DFT results

Within HSE06, SiGe in Pnnm is found to have a theoretical smallest direct gap of 1.297 eV. Within LDA+SOC, Zr₂FeIn₃ in P6₃/mmc (on the lattice of Zr2FeAl3) (remark: doubtful) is found to have a largest spin moment on one atom of 0.080 μB. Within r2SCAN, Cu₂Ga₂STe₃ in Pc (P1 order with 42% unlike pairs) is found to have a mean electron mass of 0.12 electron masses. PuOs₂ in P6₃/mmc (+2.25% shear strain between [1-100] and [11-20]) was studied in r2SCAN, where its net moment equals 1.36 μB per atom. NbAuIn in P6₃/mmc was studied in SCAN, where its density of states within about 0.2 eV of the Fermi level equals 0.802 states/eV per atom. Rb3Cl2Br in P-3m1 (on the lattice of K3Cl2Br) was studied in PBEsol (remark: doubtful), where its hole mass (harmonic mean over directions) equals 1.896 m_e. C₂H₁₂B₂N₂ in P2₁/c (at 6 GPa) was studied in r2SCAN+D3(BJ), where its volume equals 5.8 Å³ per atom. Measurements on C2H12B2N2 (P21/c) at ambient pressure find a volume of 7.55 Å³/atom (100 K, diffraction). Nb₅In₃ in Cmmm was studied in rVV10, where its density of states within about 0.2 eV of the Fermi level equals 0.633 states/eV per atom. Pb3ZnSe3Te in Pmm2 was studied in PBEsol, where its volume equals 35.4 Å³ per atom. Within HSEsol, Co2Si in Fm-3m is found to have a density of states within about 0.2 eV of the Fermi level of 0.630 states/eV per atom, a spin polarisation near the Fermi level of -30.52 % and a largest spin moment on one atom of 0.317 μB. Within PBEsol, CdGeCl6 in R-3 is found to have a bulk modulus of 30 GPa. Within r2SCAN, SnZrO₃ in P4mm is found to have an energy of formation of -2.64 eV per atom.